DFT results

[HSE06 hybrid DFT] BaSrAl4 (space group F-43m), neutral Ba vacancy, 24-atom cell: mean density of states in a window of roughly ±0.4 eV centred on E_F = 0.467 states/eV per atom
[HSE06 hybrid DFT] Sr3Pt4Ge2 (space group C2/m), K substituting for Sr (12-fold site), 1 in 9: mean density of states in a window of roughly ±0.4 eV centred on E_F = 0.348 states/eV per atom
[r²SCAN+rVV10] CaF2-type NiSi2, point defect Be_Ni, 1 of 8 replaced: mean density of states in a window of roughly ±0.4 eV centred on E_F = 0.270 states/eV per atom
[DFT-LDA] Ta2SnTe6 (space group C2/m): mean density of states in a window of roughly ±0.4 eV centred on E_F = 0.471 states/eV per atom
[HSE06 hybrid DFT] Sb3Zr5 (space group P6_3/mcm): mean density of states in a window of roughly ±0.4 eV centred on E_F = 0.695 states/eV per atom
[r2SCAN meta-GGA] Pt8W (space group I4/mmm), point defect Ag_Pt (next to 10 Pt and 2 W), 1 of 24 replaced: mean density of states in a window of roughly ±0.4 eV centred on E_F = 0.729 states/eV per atom
[DFT (PBEsol)] Mg15Si (space group P-6m2), point defect V_Mg^{0} (site 2 of 5), 48-atom host supercell: mean density of states in a window of roughly ±0.4 eV centred on E_F = 0.406 states/eV per atom
[r2SCAN meta-GGA] Mo2AlSiGe2 (space group Amm2): mean density of states in a window of roughly ±0.4 eV centred on E_F = 0.383 states/eV per atom, formation energy referenced to the I4mm phases of MoAlGe and MoSiGe = -12.87 meV/atom
[HISS] CoFePd4Pt3 (space group Cm): mean density of states in a window of roughly ±0.4 eV centred on E_F = 0.358 states/eV per atom, spin polarization near the Fermi level = -42.03 %, max. atomic spin moment m_s = 3.827 Bohr magnetons
[OFR2] Al9Pd2Sr3 (space group Immm): mean density of states in a window of roughly ±0.4 eV centred on E_F = 0.396 states/eV per atom
[HSE06 hybrid DFT] Cu5MgSc6 (space group Cmmm), point defect V_Sc^{0} (next to 6 Cu, 2 Mg and 6 Sc), 36-atom host supercell: mean density of states in a window of roughly ±0.4 eV centred on E_F = 0.567 states/eV per atom
[v2-sregTM] AuPt9V2 (space group P4/mmm): mean density of states in a window of roughly ±0.4 eV centred on E_F = 0.900 states/eV per atom, spin polarization near the Fermi level = 29.86 %, max. atomic spin moment m_s = 0.815 Bohr magnetons
[r2SCAN meta-GGA] Ag2S6SeV3 (space group P-62m): mean density of states in a window of roughly ±0.4 eV centred on E_F = 0.456 states/eV per atom
[r2SCAN meta-GGA] CuHfZn (space group P-6m2), point defect Zn_Cu^{0}, 36-atom host supercell: mean density of states in a window of roughly ±0.4 eV centred on E_F = 0.684 states/eV per atom
[r2SCAN meta-GGA] CaPd7 (space group Fm-3m): mean density of states in a window of roughly ±0.4 eV centred on E_F = 1.114 states/eV per atom
[HSE06 hybrid DFT] CaGa4 (space group I4/mmm): mean density of states in a window of roughly ±0.4 eV centred on E_F = 0.208 states/eV per atom
[HSE06 hybrid DFT] Al3CuRh4 (space group Pmmm), point defect Co_Rh (next to 8 Al and 6 Rh), 1 of 16 replaced: mean density of states in a window of roughly ±0.4 eV centred on E_F = 0.292 states/eV per atom
[HSEsol] Co8ScZr3 (space group R3m), point defect Ti_Sc, 1 of 4 replaced: mean density of states in a window of roughly ±0.4 eV centred on E_F = 0.764 states/eV per atom
[r²SCAN+rVV10+SOC] Ni5Sb2 (space group P-1), point defect Bi_Sb (10-fold site), 1 of 8 replaced: mean density of states in a window of roughly ±0.4 eV centred on E_F = 0.741 states/eV per atom
[r2SCAN meta-GGA] CoGaZr4 (space group P4/mcc): mean density of states in a window of roughly ±0.4 eV centred on E_F = 1.194 states/eV per atom
[WC] CaPt2GeSi (space group P4/nmm): mean density of states in a window of roughly ±0.4 eV centred on E_F = 0.464 states/eV per atom
[MS1] Ca2Pt3Sb (space group R-3m), neutral Sb-on-Ca antisite, 24-atom cell: mean density of states in a window of roughly ±0.4 eV centred on E_F = 0.384 states/eV per atom
[DFT (PBEsol)] CSi7Sn2 (space group R3m): mean density of states in a window of roughly ±0.4 eV centred on E_F = 0.138 states/eV per atom
[WC] In3Sc2 (space group P4/m), point defect V_In^{0} (next to 4 In and 8 Sc), 30-atom host supercell: mean density of states in a window of roughly ±0.4 eV centred on E_F = 0.776 states/eV per atom
[DFT-LDA] D019 Fe3Ge: mean density of states in a window of roughly ±0.4 eV centred on E_F = 0.783 states/eV per atom, spin polarization near the Fermi level = -31.07 %, max. atomic spin moment m_s = 2.218 Bohr magnetons [experiment: ordered moment = 2 μB (hexagonal kagome, Mn3Sn type, for Fe)]
[r2SCAN meta-GGA] TiIrCo2 (space group P4/mmm), Zr substituting for Ti, 1 in 8: mean density of states in a window of roughly ±0.4 eV centred on E_F = 1.004 states/eV per atom
[r²SCAN+D3(BJ)-ATM] B8ScV3 (space group P6/mmm): mean density of states in a window of roughly ±0.4 eV centred on E_F = 0.292 states/eV per atom
[r²SCAN+SOC] HfV4Zr (space group F-43m), point defect Ti_Hf, 1 of 4 replaced: mean density of states in a window of roughly ±0.4 eV centred on E_F = 1.930 states/eV per atom
[DFT (PBEsol)] CoPt9Sn2 (space group P4/mmm) (remark: not the ground state): mean density of states in a window of roughly ±0.4 eV centred on E_F = 0.827 states/eV per atom, spin polarization near the Fermi level = -33.73 %, max. atomic spin moment m_s = 2.248 Bohr magnetons
[TM] La3ScTe6Y2 (space group C2/m), point defect Sc_La^{0} (site 1 of 2), 36-atom host supercell: mean density of states in a window of roughly ±0.4 eV centred on E_F = 0.719 states/eV per atom
[HSE06 hybrid DFT] GaTi2 (space group I4/mmm), point defect Ti_Ga^{0}, 27-atom host supercell: mean density of states in a window of roughly ±0.4 eV centred on E_F = 0.511 states/eV per atom
[BEEF-vdW] GaMg3Sn4Sr2 (space group P-4m2), point defect V_Sn^{0} (site 3 of 3), 30-atom host supercell: mean density of states in a window of roughly ±0.4 eV centred on E_F = 0.381 states/eV per atom